Simulation summary

crystal  space group  system  theory  remark  cell volume per atom [Å³/atom]  measured
LiY₂RuO₆  No. 14  -  HSE  not the ground state  11  -
SrPtGe₃  No. 107  external pressure of 5 GPa  N12  -  19  -
Hg3S2Te  I-4m2  -  Stillinger-Weber (force field)  -  28  -
In₂AlNSb₂  No. 156  external pressure of 4 GPa  PET-OMat-S (machine-learned potential)  -  25  -
ordered HgTe₀.₇₅S₀.₂₅  No. 215  -  Stillinger-Weber (force field)  -  31  -
MoSnO₄  No. 198  -  HSE  -  18  -
PdAuIn₂  No. 164  -  r²SCAN  -  21  -
RhCdIn  Imma  -  BEEF-vdW  -  22  -
MnPt₂Ni₂  No. 12  -  GGA-PBEsol  -  13  -
PbB2ZrS6  R-3  -  SevenNet-l3i5 (machine-learned potential)  -  23  -
Pd₂CuAl  No. 139  -  GGA-PBEsol  -  13  -
La2S2Se  Immm  -  r2SCAN+D4+SOC  -  33  -
VMnIrNi  Pmmm  -1% uniaxial strain along [100]  r²SCAN  doubtful  13  -
Ga₂AlBP₄  No. 156  -  HSE  -  18  -
MgZn₃S₂Se₂  No. 160  +1% uniaxial deformation along [0001]  GGA-PBEsol  -  22  -
ScVO₃  No. 161  -  r2SCAN+D3(BJ)-ATM  -  11  -
ordered TiIn₀.₅Al₀.₅  No. 123  -  rVV10  -  18  -
Cd₃Hg₃S₂Se₄  No. 156  -  PET-OMat-S (machine-learned potential)  -  29  -
CsGaPH  No. 156  -  HSE  -  23  -
Li₅Se  No. 189  -  vdW-DF2  -  18  -
lead(II) metasilicate  No. 221  under biaxial strain of -1.5% in the (001) plane  BLYP  -  11  unstrained PbSiO3 (P2/c): volume = 14.93 Å³/atom (diffraction)
rhombohedral lead(II) zirconate  No. 161  -  GGA-PBEsol  doubtful  14  PbZrO3 (Pbam): volume = 14.25 Å³/atom (300 K, diffraction)
chalcopyrite copper aluminium ditelluride  -  under biaxial strain of +1.5% in the (100) plane  r2SCAN0  -  28  -
CuGaCl₄  No. 82  -  vdW-DF  doubtful: it relaxed to a cell whose proportions differ from the given one's by over 8%  27  CuGaCl4 (P-42c): volume = 24.90 Å³/atom (288 K, diffraction)